{"compound": "Au3TaSSe3", "space_group": "R3m, no. 160", "method": "r²SCAN+D3(BJ)-ATM", "remark": "doubtful", "mean electronic relative permittivity": 7.403, "long-wavelength refractive index (mean over directions)": 2.721}
{"compound": "BaIn2Te2Se2", "space_group": "C2", "method": "GGA-PBEsol", "mean electronic relative permittivity": 8.153, "long-wavelength refractive index (mean over directions)": 2.855}
{"compound": "Mg3Zn4O7", "space_group": "R3m, no. 160", "system": "ε_biax = +3% in the (0001) plane, all other strains zero", "method": "r²SCAN+D3(BJ)-ATM", "mean electronic relative permittivity": 3.698, "long-wavelength refractive index (mean over directions)": 1.923}
{"compound": "Ca6HfS8", "space_group": "Fm-3m", "method": "r²SCAN", "mean electronic relative permittivity": 4.657, "long-wavelength refractive index (mean over directions)": 2.158, "birefringence (extraordinary less ordinary index)": 0.000}
{"compound": "RbNaZn2As2", "space_group": "P-3m1", "system": "on the lattice of RbNaZn2P2", "method": "GGA-PBEsol", "remark": "doubtful", "mean electronic relative permittivity": 10.71, "long-wavelength refractive index (mean over directions)": 3.272}
{"compound": "SrTiO3", "space_group": "P21/m, no. 11", "system": "-3% [001] uniaxial strain", "method": "r²SCAN+D3(BJ)-ATM", "mean electronic relative permittivity": 3.386, "long-wavelength refractive index (mean over directions)": 1.840, "measured": "unstrained SrTiO3 (cubic perovskite, Pm-3m): electronic permittivity 5.1 (single crystal, ellipsometry); unstrained SrTiO3 (phase not stated): refractive index 2.38 (4.2 to 300 K)"}
{"compound": "NaLiBeS2", "space_group": "Ima2, no. 46", "method": "r²SCAN", "mean electronic relative permittivity": 3.967, "long-wavelength refractive index (mean over directions)": 1.992}
{"compound": "Ca2SnSe3", "space_group": "P-3m1, no. 164", "method": "GGA-PBEsol", "remark": "doubtful", "mean electronic relative permittivity": 8.427, "long-wavelength refractive index (mean over directions)": 2.903}